Simulation summary

MACE-MPA-0 (machine-learned potential) run on cubic Mn3FeAu8Zn4 (Pm-3m, no. 221) finished: cell volume per atom = 16 Å³ per atom
HSE run on monoclinic ordered Mg0.25Zn0.75MoO4 (C2, no. 5) finished: cell volume per atom = 11 Å³ per atom
PET-MAD-S 1.6 (machine-learned potential) run on tetragonal Zr5Se4 (I4/m, no. 87) finished: cell volume per atom = 22 Å³ per atom
MEAM (force field) run on tetragonal TiCo8 (I4/mmm, no. 139) finished: cell volume per atom = 11 Å³ per atom
r2SCAN+D3(BJ) run on Ag6Cu3Al2Sn4 (C2/m) finished: cell volume per atom = 19 Å³ per atom
HSE run on monoclinic MgZr3Sc3Sn (Pm, no. 6) finished: cell volume per atom = 23 Å³ per atom
PET-OMat-S (machine-learned potential) run on orthorhombic W2Co3 (Fdd2, no. 43) finished: cell volume per atom = 13 Å³ per atom
PET-OMat-S (machine-learned potential) run on hexagonal plutonium(III) chloride (P6_3/m, no. 176) finished: cell volume per atom = 26 Å³ per atom [expt.: volume 24.99 Å³/atom (diffraction)]
r2SCAN+rVV10 run on monoclinic SnGeSe3 (P2_1/c, no. 14) finished: cell volume per atom = 28 Å³ per atom
HSE run on monoclinic La3Y5O12 (Pm, no. 6) finished: cell volume per atom = 14 Å³ per atom
PET-OMat-S (machine-learned potential) run on Co2NiAl3 (P3m1) finished: cell volume per atom = 13 Å³ per atom
GGA-PBEsol run on LaV6Sn6 (P6/mmm) finished: cell volume per atom = 18 Å³ per atom
HSE run on orthorhombic Ta2RuRhGaAl (Amm2, no. 38) finished: cell volume per atom = 15 Å³ per atom
r²SCAN run on tetragonal TaNi2Al2Ge (I4/mmm, no. 139) finished: cell volume per atom = 13 Å³ per atom
PET-OMAD-S (machine-learned potential) run on Hf2Al (P63/mmc) finished: cell volume per atom = 19 Å³ per atom
SevenNet-l3i5 (machine-learned potential) run on Cr8BC3 (P422) finished: cell volume per atom = 9 Å³ per atom
GGA-PBEsol run on DyAsO4 (I41/amd) finished: cell volume per atom = 13 Å³ per atom [expt.: volume 13.10 Å³/atom (diffraction)]
PET-OMat-S (machine-learned potential) run on tetragonal Ti4CoCu3 (I4mm, no. 107) finished: cell volume per atom = 14 Å³ per atom
HSE run on monoclinic ordered Ti4Al1.5Ga1.5 (C2/m, no. 12) finished: cell volume per atom = 16 Å³ per atom
HSE run on monoclinic dialuminum trisulfide (C2/m, no. 12) finished: cell volume per atom = 19 Å³ per atom
r²SCAN run on triclinic Sb3AsN4O4 (P1, no. 1) finished: cell volume per atom = 19 Å³ per atom
GGA-PBEsol run on trigonal Sr5NbV3O15 (P3m1, no. 156) finished: cell volume per atom = 12 Å³ per atom
optPBE-vdW run on rhombohedral Ga2PbBr6 (R3, no. 146) finished: cell volume per atom = 35 Å³ per atom
HSE run on triclinic Ru3Pt3Ag4Cu4 (P-1, no. 2) finished: cell volume per atom = 15 Å³ per atom